Sc₃LaSe₄O₄ (space group C2) by r2SCAN meta-GGA -> density 5.335 g/cm³, mean distance to the nearest neighbour 2.222 Å, lattice constant a 5.684 Å, lattice constant b 12.52 Å, lattice constant c 5.719 Å, β of the conventional cell 90.29 °
Zn₆Te₅O (space group Pm) by r2SCAN meta-GGA -> density 5.702 g/cm³, mean distance to the nearest neighbour 2.412 Å, lattice constant a 7.178 Å, lattice constant b 4.195 Å, lattice constant c 10.39 Å, β of the conventional cell 103.2 °
Sc2AuO2 (space group I4/mmm) by r2SCAN meta-GGA -> density 7.227 g/cm³, mean distance to the nearest neighbour 2.283 Å, lattice constant a 3.640 Å, lattice constant c 11.06 Å, mean distance from the Sc site to its 4 nearest neighbours 2.073 Å
Ag₂ZnMg (space group Fm3̄m) by r2SCAN meta-GGA -> density 7.652 g/cm³, mean distance to the nearest neighbour 2.782 Å, lattice constant a 6.424 Å, mean distance from the Zn site to its 8 nearest neighbours 2.782 Å; vs expt.: a = 6.452 Å (diffraction)